GFN1-xTB (tight binding) gives In$_{3}$GaAl$_{2}$P$_{6}$ (P3m1, no. 156) a second-order elastic constant C$_{44}$ of 26.76 GPa, a ν$_{H}$ of 0.310, an empirical Vickers hardness estimate of 4.535 GPa, an isotropic aggregate V$_{P}$ of 5.384 km s⁻¹, a transverse elastic wave velocity in the polycrystal of 2.824 km s⁻¹ and a θ$_{D}$ from elastic constants of 325.9 K.

PBE0@PBE predicts that zircon (ZrSiO$_{4}$) (uniaxially strained by -1.5% along [110]) has a computed smallest valence-to-conduction band gap at the same k-point of 7.825 eV.

r2SCAN predicts that TiNb2TaO8 (Pm) (-0.8% biaxial strain in the (010) plane) has a density of states N(E) averaged over approximately E$_{F}$ ± 0.4 eV of 0.499 states/eV per atom, a strain energy E$_{s}$ of 2.061 meV per atom and an average in-plane stress (σ$_{xx}$ + σ$_{yy}$)/2 (tensile > 0) of -2.985 GPa.

PBE gives Hg$_{2}$ZnSeTe$_{2}$ (I$\bar{4}$m2, no. 119) a formation enthalpy of -0.26 eV atom⁻¹.

r2SCAN predicts that Na$_{2}$LiNi$_{3}$O$_{6}$ (P$\bar{1}$, no. 2) (-4.5% biaxial strain parallel to (010)) has a density of states N(E) averaged over approximately E$_{F}$ ± 0.4 eV of 0.203 states/eV per atom, a DOS spin polarization near E$_{F}$ of 99.90 % and a largest local magnetic moment (spin contribution) of 0.864 Bohr magnetons.

WC gives Ta$_{4}$GeC$_{3}$ (P$\bar{4}$3m, no. 215) (remark: doubtful: it includes the strain energy of another functional's geometry) a formation enthalpy of 0.11 eV atom⁻¹.

PET-OMat-S (machine-learned potential) gives Co4B3 (C2/c) a formation enthalpy of -0.27 eV atom⁻¹.

PBEsol predicts that Sr3BPO3 (P63/mmc) has a volume per atom of 18.6 Å³/atom. When it is measured, the volume is 19.02 Å³/atom (diffraction).

PW91 gives CoRh$_{4}$Al$_{5}$ (P4/m, no. 83) (external pressure of 20 GPa) a density of states N(E) averaged over approximately E$_{F}$ ± 0.2 eV of 0.257 states/eV per atom.

PBEsol predicts that Pb$_{2}$GaTaN$_{4}$ (P4mm, no. 99) has a density of 10.21 g/cm^3, an average nearest-neighbor distance ⟨d$_{NN}$⟩ of 2.056 angstrom, a unit cell dimension a of 3.900 angstrom, a c of 7.713 angstrom and an average distance from the Pb site to its first coordination shell of 2.618 angstrom.

PBE predicts that alpha-cristobalite silica (remark: doubtful) has a ν$_{H}$ of -0.195. Experiment gives it a Poisson's ratio of -0.166 (α-cristobalite, 298 K, isotropic aggregate average from single-crystal elastic constants).

SevenNet-0 (machine-learned potential) gives HfSiN$_{2}$O (Cm, no. 8) a minimum optical phonon frequency ω$_{min}$ at the Γ point (imaginary modes negative) of 124.5 cm⁻¹.

PBEsol gives a 2D form of WS$_{2}$ (tungsten disulfide) (strained +1% along both in-plane axes) a work function of 5.66 eV.

PBEsol gives Hg3Zn3SSe5 (P3m1) a volume per atom of 25.0 Å³/atom.

PBE gives AuCu3-type LuGa$_{3}$ (remark: without LO-TO splitting) a top zone-centre optical mode of 176 cm⁻¹.

PET-MAD-S 1.6 (machine-learned potential) gives a 2D form of HfSnS$_{4}$ (remark: without LO-TO splitting) a top zone-centre optical mode of 343 cm⁻¹.

SevenNet-l3i5 (machine-learned potential) predicts that LaAuCdCu (F$\bar{4}$3m, no. 216) has a volume per atom of 22.2 Å³/atom.

PET-OMat-S (machine-learned potential) gives high-temperature clinoenstatite (magnesium metasilicate) (-1% biaxial strain parallel to (010)) a volume per atom of 10.4 Å³/atom. Experiment gives unstrained MgSiO3 (Pbca) a volume of 10.39 Å³/atom (diffraction).

PET-OMat-S (machine-learned potential) gives AgCu$_{4}$Al$_{5}$ (C2/m, no. 12) (+3.6% strain along [010], no Poisson relaxation) a strain energy E$_{s}$ of 10.10 meV per atom and a stress along the uniaxial loading direction (positive for tension) of 5.836 GPa.

LDA gives CaTiO$_{3}$ (calcium titanate) (Pm$\bar{3}$m, no. 221) (with the lattice vectors of CaZrO$_{3}$) an electron effective mass m* of 0.62 m_0.

LDA gives ordered Cd$_{0.25}$Hg$_{0.75}$Se (P$\bar{4}$3m, no. 215) (-0.5% biaxial strain parallel to (001)) a strain energy E$_{s}$ of 0.148 meV per atom and an average in-plane stress (σ$_{xx}$ + σ$_{yy}$)/2 (tensile > 0) of -0.186 GPa.

r2SCAN gives AgCuPdSn (Pm, no. 6) (+1.2% biaxial strain parallel to (100)) a unit cell dimension a of 4.955 angstrom, a length of lattice vector b of 4.574 angstrom, a c of 5.807 angstrom, a density of 10.00 g/cm^3, an average nearest-neighbor distance ⟨d$_{NN}$⟩ of 2.766 angstrom and a minimum first-shell coordination distance d$_{min}$ of Cu of 2.749 angstrom.

LDA gives ordered Na$_{0.5}$Li$_{2.5}$As (P3m1, no. 156) a volume per atom of 16.6 Å³/atom.

PET-OMat-S (machine-learned potential) gives 4H-zinc sulphide (-2.25% biaxial strain parallel to (0001)) a volume per atom of 19.6 Å³/atom. When unstrained ZnS (4-layer polytype, P63mc) is measured, the volume is 19.81 Å³/atom (diffraction).

PBEsol predicts that MnWSb2 (P-3m1) has a magnetic moment per atom of 0.90 Bohr magnetons per atom.

PET-OMat-S (machine-learned potential) gives ordered Sn$_{0.125}$Si$_{0.875}$ (P$\bar{4}$3m, no. 215) (uniaxially strained by +0.5% along [110]) (remark: without LO-TO splitting) a top zone-centre optical mode of 474 cm⁻¹.

PBEsol predicts that HfMoCN (P3m1, no. 156) has a volume per atom of 11.2 Å³/atom.

rev-vdW-DF2 gives ordered MoS$_{0.75}$Te$_{1.25}$ (Cm, no. 8) (uniaxially strained by -1.5% along [100]) a volume per atom of 22.3 Å³/atom.

r2SCAN gives a sheet of In2SeS a computed smallest valence-to-conduction band gap at the same k-point of 2.140 eV.

PBE+D3(BJ) gives Sb$_{2}$Se$_{3}$ (antimony triselenide) (Pnma, no. 62) (uniaxially strained by -0.5% along [001]) a volume per atom of 26.3 Å³/atom. Experiment gives unstrained Sb2Se3 (Pnma) a volume of 27.09 Å³/atom (diffraction).

PBEsol predicts that HfZrO4 (P-4m2) has a unit cell dimension a of 3.569 angstrom, a c of 5.154 angstrom, a density of 8.440 g/cm^3, an average nearest-neighbor distance ⟨d$_{NN}$⟩ of 2.067 angstrom, a minimum first-shell coordination distance d$_{min}$ of Hf of 2.062 angstrom and a largest Hf–ligand distance in the first coordination shell of 2.062 angstrom.

r2SCAN gives ordered TaW$_{0.5}$Mo$_{1.5}$ (Amm2, no. 38) (+6.75% shear, axes [001] and [100]) a density of states N(E) averaged over approximately E$_{F}$ ± 0.2 eV of 0.491 states/eV per atom, a strain energy E$_{s}$ of 27.38 meV per atom and a shear stress σ$_{s}$ of 7.745 GPa.